DFT results

amorphous Al2O3 with 7.2 F per nm², N atom (bonded to 2 H and C, and to Al of the surface) of intact adsorbed aniline, coverage 0.90 per nm² by r2SCAN ΔSCF on r2SCAN+rVV10 geometries (remark: not checked against measurements; one small patch, and a learned potential made the glass; the surface is metastable, as it has a lower form; a bond of the surface opens) -> core-level N 1s binding-energy shift (relative to N bonded to 2 H and C in gaseous aniline) 1.97 eV, initial-state part of the N 1s shift (relative to N bonded to 2 H and C in gaseous aniline) 2.76 eV, final-state (screening) part of the N 1s shift (relative to N bonded to 2 H and C in gaseous aniline) -0.79 eV
aqueous HF + H3PO4 etch step that breaks the Si-O bond of the SiO2 model cluster Si(OH)3-OSiH3, associative route in 1 M pre-associated etchant with 3 extra explicit solvent waters by PBE0-D3(BJ)/SMD//B3LYP-D4 (remark: this method missed its lab check) -> Gibbs energy of the reactant complex relative to the separated reactants (25 °C) 10.2 kJ/mol, Gibbs energy of the first transition state relative to the separated reactants (Si-F forms, 25 °C) 49.8 kJ/mol, Gibbs energy of the first intermediate relative to the separated reactants (adduct, 25 °C) 30.8 kJ/mol, Gibbs energy of the second intermediate relative to the separated reactants (adduct, 25 °C) 40.7 kJ/mol, Gibbs energy of the product complex relative to the separated reactants (25 °C) 14.6 kJ/mol
pristine AlN (10-10) facet, C atom (bonded to 3 H and C; one of 2 alike) of intact adsorbed acetylacetone (enol), adsorbed at an areal density of 1.08/nm² by HSE06 ΔSCF on r2SCAN+rVV10 geometries (remark: its lab check passed, but had no case like this; at best metastable, as a reacted form is lower) -> core-level C 1s binding energy (from the vacuum level of the adsorbate-free surface, calibrated to one measured line) 290.09 eV
4-layer stack of InSe in AbbA BccB CbbC AccA stacking, stacking sequence read from the bottom up, capital letters denote anions by HSE06 on r2SCAN+rVV10 geometries (remark: not checked against measurements) -> share of the conduction band minimum on layer 1 from the bottom 19 %, share of the conduction band minimum on layer 2 from the bottom 31 %, share of the conduction band minimum on layer 3 from the bottom 31 %, share of the conduction band minimum on layer 4 from the bottom 19 %
a-Si3N4 surface bearing 4.3 NH2 groups and 4.3 NH groups per nm², reaction MeSH → SMe* + H* (by S-H scission, opening one of the surface's Si-N bonds; MeSH = methanethiol), A = 1.16 nm² per cell by rev-vdW-DF2//r2SCAN+rVV10 (remark: r2SCAN+rVV10 missed its lab check on barriers; its edge-sharing tetrahedra may be unusually reactive; one patch of a glass that a learned potential made; the slab has a lower form) -> activation barrier (from the adsorbed state) 0.67 eV, transition-state energy (relative to the separated reactants) 0.09 eV
clean anatase-TiO2(101) slab, O atom (in MoO2; bonded to Mo) of the adsorbed product of the step MoO2Cl* → MoO2* + Cl* (earlier: MoO2Cl2 dissociates at its bond to Cl), adsorbed at an areal density of 0.86/nm² by PBEsol ΔSCF on r2SCAN+rVV10 geometries (remark: not checked against measurements; the product may have lower forms) -> core-level O 1s binding-energy shift (relative to O bonded to Mo in gaseous MoO2Cl2) -2.36 eV
aqueous cleavage of the Si-O bond of Si(CH3)3-OSi(OH)3 (a cluster model of a silylated oxide or low-k film) by HO2⁻ (keeping its O-O bond), associative pathway, 3 additional explicit waters, etchant concentration 1 mol/L by LC-ωPBE-D3(BJ)/SMD//B3LYP-D4 (remark: this method missed its lab check; in ωB97M-V/SMD it lies below a neighboring minimum, so is no barrier from that side) -> Gibbs energy of the first transition state relative to the separated reactants (Si-O forms, 25 °C) 56.6 kJ/mol
wurtzite GaN alloyed with Zn and Ge at 4.17% and 4.17% of the cation sites, respectively, zero pressure, one Ga44Zn2Ge2N48 SQS by r²SCAN (remark: not checked against measurements) -> electromechanical coupling kt² 1.4 %
NH3* + O* -> NH2* + OH* on Al/Co-terminated CoAl (110) by RPBE//rev-vdW-DF2 (remark: a lower minimum lies just before the saddle) -> activation barrier from the separately adsorbed reactants 1.01 eV
Si(100)-(2×1) surface with every surface dimer terminated by one F per atom, etch step (*Si)2SiF2 → the surface without it + SiF2(g) (SiF2 leaving; once the site has reacted with 1 F2), surface area of 1.18 nm² per cell by transition-state theory on HSE06-D3(BJ)//r2SCAN+rVV10 (remark: r2SCAN+rVV10 missed its lab check on barriers; the products lie above the transition state; the saddle may be that of another motion) -> log10 of the rate constant of crossing the barrier in s⁻¹ (25 °C) -33.3, log10 of the rate constant of crossing the barrier in s⁻¹ (250 °C) -12.4, log10 of the rate constant of crossing the barrier in s⁻¹ (600 °C) -1.2
AlScAg2 (space group Fm-3m) by PBEsol -> lattice constant a 6.5106 Å; vs lab value: a = 6.564 Å (diffraction)
TiN(001)/a-HfO2/TiN(001) stack with 5.2 extra O atoms per nm², Hf atom (bonded to 7 O at 2.02 to 2.32 Å; 3.1 Å from the defect's centre; 3.1 Å into the amorphous HfO2 from the electrode's outer plane) at Al on N's site (0.7 Å outside the electrode's outer plane) in a stack by r2SCAN ΔSCF (remark: atoms' shifts narrowly missed their lab check; one small model of the interface; the stack has a lower, rebuilt form; includes a wider rearrangement of the stack; atoms move off their sites; the oxide's binding energies are probably too high) -> difference of the Hf 4f binding energy from that of gaseous HfF4 (the solid's counted from the Fermi level, and the gas's from the vacuum level) -8.58 eV
indium zinc oxide (amorphous, 1 In per 5 Zn), In atom (neighbours O at 2.09, 2.13, 2.16, 2.18 and 2.21 Å; nearest metal Zn at 2.97 Å; 4.91 Å from the defect) at an O vacancy (charge +1; the missing O was bonded to 1 In and 4 Zn; nearest metals Zn at 2.0 Å, Zn at 2.0 Å, Zn at 2.0 Å, In at 2.5 Å and Zn at 2.7 Å) by HSE06 on r2SCAN geometries (remark: not checked against measurements; a learned potential made the glass; it may ionize in a larger cell; this method's Ga and In couplings were 30 to 70% too small in two measured radicals; the isotropic part lacks core polarization; this form is never the stable one in HSE06) -> isotropic ¹¹⁵In hyperfine coupling 48.9 MHz, principal ¹¹⁵In hyperfine value (smallest in size) 48.1 MHz, principal ¹¹⁵In hyperfine value (middle in size) 48.3 MHz, principal ¹¹⁵In hyperfine value (largest in size) 50.4 MHz
Ta2LaLi2O7 (space group I4/mmm), cell and coordinates from the r²SCAN meta-GGA by r²SCAN -> mean Fermi velocity 5.48 ×10⁵ m/s
W-terminated WC-type WC(0001) / hcp Ru(0001) junction, listed bottom to top, common cell with 13:16 surface unit cells, peak strain 1.5%, successive crystals' close-packed directions rotated 14° by r2SCAN + Landauer transport (remark: this method missed its lab check on sharp joins of pure metals; an idealized interface) -> specific resistance 5.38 fΩ m², mean electron reflection probability (incident from the lower WC) 39.8 %, mean electron reflection probability (incident from the upper Ru) 92.8 %, Landauer conductance per area 0.1234 ×10¹⁵ S/m²
ZnGaInO4 (space group P2/m), nearest-neighbor v_O–Li_Zn pair, Ga and Zn ordered in rows, charge -1, on the O site with 1 Zn at 1.98 Å and 3 In at 2.15 to 2.17 Å, atom: In with 5 O at 2.22 to 2.27 Å, 2.0 Å from the defect by r²SCAN (remark: the vacancy's electrons may be shared out unevenly) -> Bader charge of In (ground state) 1.47 e, change in the Bader charge of In (from the perfect crystal) -0.47 e
Al adatom on Al/Cu-terminated D513 Cu2Al3(11-20), ideal, unreconstructed surface by r²SCAN (remark: not checked against measurements; this ideal face wouldn't be stable in equilibrium) -> effective formation energy (against the bulk, stoichiometric crystal at 300 °C) -0.05 eV
bare molybdenum(110), reaction MoOF4 → MoF4* + O* at a full inhibitor layer of acetylacetone (enol) (bound by Hacac → C5H7O2* + ½ H2; 3.3 per nm²), A = 1.54 nm² per cell by optB88-vdW//r2SCAN+rVV10 (remark: not checked against measurements) -> reaction energy (from the separated reactants to the adsorbed products) 0.16 eV
gas-phase ion-pair formation e⁻ + SH(NEt2) → SH⁻ + NEt2⁺ (rearranged) + e⁻ by CCSD(T)//ωB97X-D3(BJ) (remark: not checked against measurements) -> thermochemical threshold energy at 0 K 5.37 eV
the reaction Al(CH3)3* → Al(CH3)2* + CH3* on W(110) by r2SCAN+rVV10//rev-vdW-DF2 (remark: the same calculation in rev-vdW-DF2 missed its lab check; the saddle is mainly another motion than the bond's breaking) -> activation barrier from the adsorbed reactant 0.08 eV, energy of the transition state relative to the gas-phase reactant -2.21 eV
electron-induced breakup of a free In(NH2) molecule into atomic indium, the NH2⁺ cation and 2 outgoing electrons by ωB97M-V//ωB97X-D3(BJ) (remark: not checked against measurements) -> thermochemical threshold energy at 0 K 14.15 eV
Cl loss from SnCl3(OSiH3)⁺ to give SnCl2(OSiH3)⁺ in the gas phase by ωB97M-V//ωB97X-D3(BJ) (remark: not checked against measurements; the ion is at best metastable) -> dissociation energy at 0 K 1.51 eV
amorphous mixed oxide of indium, gallium and zinc in the atomic proportions 2:2:1, O atom (bonded to 1 In and 2 Ga; 2.63 Å from the defect) at interstitial H (charge -1; as H on metal; nearest metals In at 1.8 Å, In at 1.9 Å, Ga at 2.7 Å, Ga at 3.2 Å and In at 3.4 Å) by r²SCAN (remark: such values missed their lab check; a learned potential made the glass; usually not the lowest form at this charge) -> quadrupole coupling C_Q of ¹⁷O 4.96 MHz, field-gradient asymmetry η 0.57
amorphous Ta2N with one Ta atom replaced by Zr, mean value over the sites sampled by r²SCAN (remark: not checked against measurements; a learned potential made the glass; sites were chosen for an easy hop of the host's atom) -> binding energy to a neighbouring Ta vacancy (positive if they attract) 0.57 eV, barrier to hop into a neighbouring Ta vacancy 0.63 eV, activation energy of the vacancy hop relative to Ta's own (barrier difference less binding) -0.73 eV